{"compound": "rhombohedral cesium yttrium indium bromide (CsYIn2Br6)", "space_group": "R3", "method": "r2SCAN", "remark": "doubtful: two programs disagree under PBEsol", "calculated band gap [eV]": 3.4}
{"compound": "orthorhombic SrCaRh4Sn4 intermetallic", "space_group": "Cmmm", "system": "+3% uniaxial strain along [001]", "method": "PBEsol", "calculated band gap [eV]": 0.0}
{"compound": "rhombohedral rubidium beryllium arsenide (Rb4BeAs2)", "space_group": "R-3m", "system": "on the lattice of Cs4BeAs2", "method": "PBEsol", "calculated band gap [eV]": 0.5}
{"compound": "Cs4TlBr5", "space_group": "I4", "system": "+0.5% biaxial strain in the (001) plane", "method": "DD-r2SCANH+SOC", "calculated band gap [eV]": 6.1}
{"compound": "Ti4AuInC2", "space_group": "P-6m2", "method": "LDA (VWN)", "calculated band gap [eV]": 0.0}
{"compound": "monoclinic Hg4MgSSeTe3", "space_group": "Cm", "method": "PBEsol", "calculated band gap [eV]": 0.0}
{"compound": "orthorhombic tantalum titanium silicide (Ta3TiSi8)", "space_group": "C222", "method": "SCAN", "calculated band gap [eV]": 0.0}
{"compound": "Cr3Si-type SnMo3", "method": "HSE12", "calculated band gap [eV]": 0.0}
{"compound": "BiCuO4", "space_group": "Cmmm", "system": "+0.5% biaxial strain in the (001) plane", "method": "HSE06", "calculated band gap [eV]": 0.0}
{"compound": "rhombohedral Al5AsSb4", "space_group": "R3m", "system": "+1% uniaxial strain along [1-100]", "method": "LDA", "calculated band gap [eV]": 0.3}
{"compound": "monoclinic SbNTe", "space_group": "P2_1/c", "system": "+2% biaxial strain in the (001) plane", "method": "GW (G0W0@r2SCAN)", "calculated band gap [eV]": 1.6}
{"compound": "tetragonal ScRhZn2 intermetallic", "space_group": "I4/mmm", "method": "WC", "calculated band gap [eV]": 0.0}
{"compound": "orthorhombic Ca2Pt2Sn intermetallic", "space_group": "Immm", "method": "TPSS", "calculated band gap [eV]": 0.0}
{"compound": "Nb3CN2", "space_group": "Cm", "method": "HSE06", "calculated band gap [eV]": 0.0}
{"compound": "rhombohedral Sb2S2Se", "space_group": "R-3m", "system": "-2.25% biaxial strain in the (0001) plane", "method": "PBE0-1/3", "calculated band gap [eV]": 1.9, "experiment": "Sb2S2Se (alloy, Pnma): band gap = 1.42 eV (film, optical transmission)"}
{"compound": "LaC3O6H3", "space_group": "R3m", "method": "TM", "calculated band gap [eV]": 4.3}
{"compound": "tetragonal sodium silver chloride (NaAgCl2)", "space_group": "P-4m2", "method": "B3PW91", "calculated band gap [eV]": 4.3}
{"compound": "tetragonal magnesium sulfide (MgS)", "space_group": "P4_2/mnm", "system": "on the lattice of MgSe", "method": "DSH", "calculated band gap [eV]": 4.8}
{"compound": "monoclinic ZnN2F2", "space_group": "C2/m", "method": "HSE06+D3(BJ)", "calculated band gap [eV]": 7.3}
{"compound": "NaLuRuH6", "space_group": "F-43m", "method": "HSE06", "calculated band gap [eV]": 4.1}
{"compound": "tetragonal barium ruthenium silver carbide (Ba2RuAgC)", "space_group": "P4/mmm", "method": "PBEsol+DMFT", "calculated band gap [eV]": 0.0}
{"compound": "Sr2Ca2Zn2P2BiSb", "space_group": "Cm", "method": "AM05", "remark": "doubtful: the gap is so narrow that the bands may be crossed or inverted", "calculated band gap [eV]": 0.1}
{"compound": "AgAuCuVTe4", "space_group": "P222", "method": "HISS", "calculated band gap [eV]": 1.1}
{"compound": "CsBiN", "space_group": "C2/m", "system": "+2% biaxial strain in the (010) plane", "method": "r2SCAN+SOC", "calculated band gap [eV]": 0.0}
{"compound": "monoclinic gallium aluminum bismuth antimonide (GaAlBiSb)", "space_group": "Cc", "method": "PBEsol+D3(BJ)", "calculated band gap [eV]": 0.0}
{"compound": "orthorhombic vanadium tin oxide (V3SnO8)", "space_group": "Immm", "method": "HSEsol", "remark": "doubtful", "calculated band gap [eV]": 1.9}
{"compound": "tetragonal MoCs2OF5", "space_group": "I4mm", "method": "HSE06", "calculated band gap [eV]": 3.3}
{"compound": "Mo2SSe2Te", "space_group": "P3m1", "system": "on the lattice of Sn2SSe2Te", "method": "rMS-RPBEl", "calculated band gap [eV]": 0.0}
{"compound": "MgLi2SnTe4", "space_group": "I-4", "system": "at 3 GPa", "method": "DD-r2SCANH", "calculated band gap [eV]": 2.3}
{"compound": "orthorhombic strontium yttrium gold sulfide (SrYAuS3)", "space_group": "Cmcm", "method": "DD-r2SCANH+SOC", "calculated band gap [eV]": 2.9}
{"compound": "trigonal strontium calcium phosphide (SrCa2P2)", "space_group": "P-3m1", "method": "DD-RSH-CAM", "calculated band gap [eV]": 2.6}
{"compound": "RuNiCuAl2", "space_group": "I4mm", "system": "+1.2% uniaxial strain along [110]", "method": "r2SCAN", "calculated band gap [eV]": 0.0}